DFT results

## SnSiO4 (Fmmm)
r2SCAN meta-GGA results
effective mass of electrons: 0.56 m₀

## Ge5C3 (Cm)
GGA-PBEsol results
length of lattice vector a: 10.92 Å
lattice parameter b: 3.364 Å
unit-cell edge length c: 6.320 Å
angle between the a and c axes of the conventional cell: 97.38 degrees

## Ga2TeSe (P-6m2)
PBE+D4 results
B0: 31 GPa

## MgSn5O6 (Pmm2)
rVV10 results
average volume per atom: 19 Å^3/atom

## GaAlO3 (Cc), neutral gallium self-interstitial, 30-atom simulation cell
r2SCAN meta-GGA results
calculated widest DOS gap near the Fermi level EF: 2.755 eV
calculated HOMO-LUMO gap: 0.000 eV
expt.: GaAlO3 (alloy, R-3c): band gap 6.45 eV (film, XPS energy-loss onset)

## InGa5P3Sb3 (Pm)
PET-OMat-S (machine-learned potential) results
B0: 54 GPa

## LaPd5 (P6/mmm), neutral palladium vacancy (8-fold site), La-rich case, periodic cell with 36 atoms
r²SCAN+SOC results
remark: doubtful: it includes the strain energy of another functional's geometry
formation energy: 0.5 eV

## SnGeTe2(110) (P4/mmm), 12.2 Å thick
HSE06 hybrid DFT results
calculated direct gap Eg,dir: 0.847 eV

## PtGe2 (platinum digermanide) (Pnnm), (010) surface, 9.4 Å thick
GGA-PBE results
calculated Eg: 0.0 eV
expt.: bulk PtGe2 (Pnnm): band gap 0 eV (metallic, no gap)

## Hg2Zn2Se2TeS (R3m)
GGA-PBE results
remark: doubtful: the k-mesh, or the interpolation on it, may be too coarse
S-wave velocity of the polycrystalline material: 1.492 km/s
ΘD (elastic): 165.3 K

## TiTaSi4 (F222), neutral silicon vacancy (next to 9 Si, 2 Ta and 3 Ti), 36-atom host supercell, chemical potentials taken from the elemental phases
GGA-PBE results
formation energy: 2.1 eV

## SrCaSTe(11-20) (R3m), 6.6 Å thick
GGA-PBE results
mean nearest-neighbour (NN) spacing: 2.910 Å
film thickness (nucleus to nucleus): 4.934 Å
separation of the closest pair of atoms: 2.755 Å

## In2GaNAs2 (P3m1), neutral antisite indium on the gallium sublattice, 24-atom simulation cell
GGA-PBEsol results
DOS within ~0.4 eV of EF: 0.098 states/eV per atom

## LaAsO3(001) (P21/m), 6.1 Å thick
GGA-PBE results
E_vac − E_CBM: 2.0 eV

## rhombohedral CrCl3 (R-3), sheet, 1 layer
vdW-DF-cx results
E_vac − E_CBM: 4.7 eV

## Ag2Mg4Ga2Se7S (Pm)
GGA-PBEsol results
directional harmonic mean hole mass ⟨1/mh*⟩⁻¹: 0.472 m₀
mixing energy relative to AgMg2GaS4 and AgMg2GaSe4 in the Pmn21 structure: 0.478 meV/atom